| Compound | Symmetry | Functional | Result | observed |
|---|---|---|---|---|
| strontium iron germanide (SrFeGe<sub>2</sub>) | #11 | r2SCAN meta-GGA | resistivity times mean free path along worst axis 98.5 ×10⁻¹⁶ Ω m² | - |
| LaMnC | P4/nmm | r2SCAN+rVV10 | interband ε2 (0.5 eV) 38; interband ε2 (0.75 eV) 34; interband ε2 (1 eV) 30; interband ε2 (1.25 eV) 26; interband ε2 (1.5 eV) 22; interband ε2 (2 eV) 14 | - |
| lanthanum cobalt platinum oxide (La<sub>2</sub>CoPtO<sub>6</sub>) | #14 | HSE06 hybrid DFT | sizes of the largest moments within atomic spheres (Co) 2.58 μB | ordered moment = 2.8 μB (monoclinic double perovskite, for Co, 12 K, neutron powder diffraction) |
| Sn3AsTe2 | I4/mmm | r2SCAN+rVV10 | volume 29 Å³ per atom | - |